Computed values

Within PBE, zinc-blende AlAs in F-43m (-4.5% biaxial strain in the (001) plane) is found to have a static dielectric constant κ of 11. Experiment gives unstrained AlAs (zincblende, F-43m) a static permittivity of 10.06.
Within HSE06@PBE, wolframite indium tantalate in P2/c, #13 (with the lattice vectors of YTaO4) is found to have a theoretical band gap of 4.8 eV.
Within PBEsol, MnWO4 in P2/c (+4.5% biaxial strain in the (100) plane, other dimensions held) is found to have a harmonic mean of the directional hole effective masses of 1.125 m_0, a largest atomic spin magnetic moment of 4.324 μ_B, an E_strain of 41.05 meV/atom and an average in-plane normal stress (+ tensile, − compressive) of 11.97 GPa. As measured, unstrained MnWO4 (wolframite, monoclinic P2/c) has an ordered moment of 4.5 μB (for Mn, 9 K, neutron diffraction).
Within SevenNet-0 (machine-learned potential), orthorhombic C1 Nb4 P3 in Pmmm, #47 is found to have a lowest optical phonon frequency at Γ (imaginary shown as negative) of -196.4 1/cm.
Within GFN1-xTB (tight binding), rhombohedral ordered Ga0.25Al0.75P0.75As0.25 in R3m, #160 (uniaxial [0001] strain of +2.4%, laterally clamped) is found to have an E_strain of 4.870 meV/atom and a uniaxial stress (tension positive) of 2.924 GPa.
Within PBE, monoclinic ordered Ba0.5Sr0.5Sb2O6 in P2/m, #10 ((001) in-plane biaxial strain of -1.5%) is found to have a V/N of 16 Å3/atom.
Within PBE+D3(BJ), hexagonal As2 I2 Sb1 V1 in P-6m2, #187 is found to have a ΔHf of -0.1 eV atom⁻¹.
trigonal Mo1 N3 Ti2 in P-3m1, #164 was studied in LDA (remark: doubtful: it includes the strain energy of another functional's geometry), where its ΔHf equals -1.6 eV atom⁻¹.
orthorhombic zirconia in Pbcn, #60 was studied in HSE06@PBE, where its theoretical band gap equals 5.8 eV. When ZrO2 (phase not stated) is measured, the band gap is 5.8 eV (indirect).
Within PBE+D3(BJ), trigonal S4 Sn1 V1 in P-3m1, #164 (remark: doubtful) is found to have an electronic density of states near the Fermi level (within about 0.2 eV) of 0.292 states/eV per atom and a spin polarization near EF of 90.85 %.
Within PET-OMat-S (machine-learned potential), orthorhombic Ge1 Sc2 Se1 Te3 in Imm2, #44 is found to have a V/N of 28 Å3/atom.
orthorhombic barium titanate in Amm2, #38 ((001) in-plane biaxial strain of +1.2%) was studied in PBE0, where its theoretical Eg (direct) equals 4.801 eV. In experiments on unstrained BaTiO3 (tetragonal, P4mm), the smallest direct gap is 3.05 eV (single crystal, 298 K, from k^2 extrapolation, optical absorption edge).
Within HSE06, cubic potassium fluoride in Fm-3m, #225 (uniaxial strain ε = -1% along [001]) is found to have a theoretical Eg (direct) of 8.296 eV. In experiments on unstrained KF (rock salt, Fm-3m), the band gap is 10.8 eV (mostly low-temperature values).
rutile titanium dioxide in P42/mnm, #136 ((001) in-plane biaxial strain of +2.4%, no out-of-plane cell relaxation) was studied in PBEsol, where its theoretical band gap equals 1.9 eV. As measured, unstrained TiO2 (rutile, P42/mnm) has a band gap of 3.0 eV.
monoclinic molybdenum diphosphide in C2/m, #12 ((001) in-plane biaxial strain of +3%) was studied in PBE, where its V/N equals 15 Å3/atom.
tetragonal perovskite strontium hafnate (uniaxial strain ε = +0.75% along [100]) was studied in PET-OMat-S (machine-learned potential), where its E_strain equals 0.529 meV/atom and its uniaxial stress (tension positive) equals 1.602 GPa.
Within LDA, tetragonal Cr2 O1 Se1 in P-4m2, #115 (remark: not the ground state) is found to have a density of 5.621 g/cc, a mean nearest-neighbor separation of 2.038 Å, a lattice parameter a of 3.206 Å, a length of lattice vector c of 5.719 Å and an average of the 2 shortest interatomic distances from the Cr site of 1.909 Å.
Heusler MnPd2Sb was studied in SevenNet-0 (machine-learned potential), where its V/N equals 17 Å3/atom. In experiments on MnPd2Sb (Fm-3m), the volume is 16.57 Å³/atom (diffraction).
CaO2 in I4/mmm was studied in PBE+D4, where its theoretical Eg (direct) equals 2.883 eV.
Ti2Ir3Pt3B2 in P4mm (at 12 GPa) was studied in r2SCAN+SOC, where its electronic density of states near the Fermi level (within about 0.2 eV) equals 0.456 states/eV per atom.
orthorhombic Al2 Ca1 Hf1 O6 in Imm2, #44 was studied in PBE, where its density equals 5.998 g/cc, its mean nearest-neighbor separation equals 1.951 Å, its lattice parameter a equals 5.271 Å, its cell length b equals 7.495 Å, its length of lattice vector c equals 5.165 Å and its average of the 12 shortest interatomic distances from the Ca site equals 2.662 Å.
α-tin selenide in Pnma, #62 was studied in rev-vdW-DF2, where its longest Se–X distance (X = first-shell neighbor) equals 2.836 Å.
HoN in Fm-3m was studied in PBEsol, where its V/N equals 14 Å3/atom. As measured, HoN (Fm-3m) has a volume of 14.47 Å³/atom (diffraction).
Within HSE06@PBE, orthorhombic Al1 B7 N8 in Cmm2, #35 (uniaxial strain ε = -2% along [001]) is found to have a theoretical band gap of 5.3 eV.
Within B3LYP, CdHg2SeTe2 in P3m1 is found to have a theoretical band gap of 0.5 eV.
hexagonal ordered Ge0.75Si0.25 in P-6m2, #187 (uniaxial [0001] strain of +3%, laterally clamped) was studied in Tersoff (force field), where its lowest optical phonon frequency at Γ (imaginary shown as negative) equals 79.54 1/cm.
Within PBE, orthorhombic Co6 Mo1 Zr1 in Pmm2, #25 is found to have an electronic density of states near the Fermi level (within about 0.2 eV) of 1.156 states/eV per atom, a spin polarization near EF of -35.56 % and a largest atomic spin magnetic moment of 0.769 μ_B.
rhombohedral Cd1 H6 Pt1 in R-3, #148 (at a pressure of 3 GPa) was studied in GW (G₀W₀@PBEsol), where its theoretical band gap equals 2.2 eV.
orthorhombic zirconium silicate in Cmmm, #65 was studied in LDA, where its theoretical Eg (direct) equals 1.363 eV.
orthorhombic Ba1 O9 Sr2 Ti3 in Cmmm, #65 was studied in revPBE (remark: doubtful), where its harmonic mean of the directional hole effective masses equals 1.179 m_0.
orthorhombic ordered Mg0.25Cd0.75Te in Amm2, #38 was studied in PBEsol, where its harmonic mean of the directional hole effective masses equals 0.187 m_0.
Within PBE, a 2D slab of niobium disulfide is found to have a workfunction of 5.3 eV.